DFT results

YGa$_2$AlO$_6$ (space group Cm) (on the lattice of InGa2AlO6) was studied in HSE06, where its calculated band gap equals 5.03 eV. Within HSE06@PBE, Ge$_2$Si$_3$ (space group C2/m) (+1% biaxial strain in the (001) plane) is found to have a calculated band gap of 0.92 eV. Within r²SCAN, Ta$_3$W$_3$N$_4$ (space group P4mm) (+1% uniaxial strain along [110], other dimensions held) is found to have a calculated band gap of 0.00 eV. bismuth antimonide (BiSb) (space group P6$_3$/mmc) was studied in GGA-PBE, where its calculated band gap equals 0.00 eV. Within rVV10, Sn4S2TeSe (space group Pm) (-1.2% biaxial strain in the (001) plane) is found to have a calculated band gap of 0.41 eV. Ta2CrC3 (space group P-3m1) was studied in LDA (VWN), where its calculated band gap equals 0.00 eV. Within PBE0, Ga$_6$PAs$_5$ (space group P3m1) (on the lattice of Al6PAs5) is found to have a calculated band gap of 2.15 eV. Within HSEsol, Cd2Zn3S4Se (space group R3m) is found to have a calculated band gap of 2.21 eV. Within r²SCAN, Cd2SeSO6 (space group Pm) is found to have a calculated band gap of 2.99 eV. Within GGA-PBEsol, PbSrTi$_2$O$_6$ (space group P4mm) (on the lattice of BaSrTi2O6) is found to have a calculated band gap of 1.81 eV. In the lab, Pb0.5Sr0.5TiO3 (alloy) shows an optical gap of 3.55 eV (film). Within PBE+D3(BJ), Pb$_2$SiGeN$_4$ (space group P3m1) (-1% biaxial strain in the (0001) plane) is found to have a calculated band gap of 0.79 eV. GaN (space group P63/mmc) was studied in HSE06@PBE, where its calculated band gap equals 2.49 eV. Experimentally, GaN (adamantine) has a band gap of 3.4 eV (300 K). Within rSCAN, SnSi$_4$C$_5$ (space group P3m1) (+4.5% uniaxial strain along [11-20]) is found to have a calculated band gap of 0.95 eV. Within GGA-PBEsol, pyrite-type magnesium ditelluride (+0.75% biaxial strain in the (111) plane) is found to have a calculated band gap of 1.09 eV. Nb$_2$SSe$_2$Te (space group P3m1) (P3m1 order with 27% unlike pairs) was studied in r2SCAN+D3(BJ), where its calculated band gap equals 0.00 eV. Within HSE06@PBE, HfO2 (space group P42/nmc) (+1% uniaxial strain along [001]) is found to have a calculated band gap of 6.50 eV. Measurements on unstrained HfO2 (P21/c) find a band gap of 5.9 eV. AlGaN$_2$ (space group P3m1) was studied in HSE06@PBE, where its calculated band gap equals 4.22 eV. TaSbS$_5$ (space group Amm2) was studied in RPBE+SOC, where its calculated band gap equals 0.00 eV. Within r²SCAN, HfZrTi$_2$O$_8$ (space group Pmm2) is found to have a calculated band gap of 2.70 eV. Within SCAN, La$_2$ScAlO$_6$ (space group R$\bar{3}$) (+0.8% biaxial strain in the (0001) plane) is found to have a calculated band gap of 4.88 eV. hafnium titanate (HfTiO$_4$) (space group Pc) (+1.5% uniaxial strain along [001], other dimensions held) was studied in HSE06, where its calculated band gap equals 4.76 eV. Measurements on HfTiO4 (orthorhombic, Pbcn) find an optical gap of 3.42 eV (film, annealed, indirect allowed transition, XPS Hf:Ti 0.38:0.62, optical absorption). Hf$_2$NbMoSi$_4$ (space group Pmmm) was studied in PW91, where its calculated band gap equals 0.00 eV. A sheet of BiSb3Te6 (+0.5% biaxial strain in its plane) was studied in GGA-PBEsol, where its calculated band gap equals 0.67 eV. Within GGA-PBE, Cs$_2$TiGe$_3$O$_9$ (space group P6$_3$/m) (-1.5% biaxial strain in the (0001) plane) is found to have a calculated band gap of 3.01 eV.